{"compound": "Ba₂ZnO₂BrCl", "space_group": "Cm", "method": "MACE-MPA-0 (machine-learned potential)", "volume [Å³/atom]": 25.3}
{"compound": "Mo2Ga2C", "space_group": "P63/mmc", "method": "r2SCAN+rVV10+SOC", "volume [Å³/atom]": 14.3}
{"compound": "Rb₂CsRhF₆", "space_group": "Fm3̄m", "method": "r²SCAN", "volume [Å³/atom]": 20.8}
{"compound": "Na₃Ba₃AsSb₂", "space_group": "P6̄2m", "method": "LDA", "volume [Å³/atom]": 31.8}
{"compound": "β-molybdenum disilicide", "space_group": "P6₂22", "method": "LDA", "volume [Å³/atom]": 13.0, "expt.": "MoSi2 (I4/mmm): volume 13.42 Å³/atom (diffraction)"}
{"compound": "HfSH₂", "space_group": "R3m", "method": "HISS", "volume [Å³/atom]": 10.9}
{"compound": "scandium phosphide", "space_group": "P6₃/mmc", "method": "GGA-PBEsol", "volume [Å³/atom]": 18.4, "expt.": "ScP (Fm-3m): volume 18.74 Å³/atom (diffraction)"}
{"compound": "Mg₂Cd₂HgSeTe₄", "space_group": "Cm", "method": "PET-MAD-S 1.6+D3(BJ) (machine-learned potential)", "volume [Å³/atom]": 32.7}
{"compound": "Fe₂Pt₃Mn", "space_group": "C2/m", "method": "r2SCAN+rVV10", "remark": "not the ground state", "volume [Å³/atom]": 14.1}
{"compound": "NaLiSn₂I₆", "space_group": "R3", "method": "HISS+SOC", "volume [Å³/atom]": 39.9}
{"compound": "Al₂BiSe", "space_group": "R3̄m", "method": "PET-MAD-S 1.6 (machine-learned potential)", "volume [Å³/atom]": 22.8}
{"compound": "GaB₄P₄Sb", "space_group": "I4̄", "method": "PET-OMat-S (machine-learned potential)", "volume [Å³/atom]": 14.5}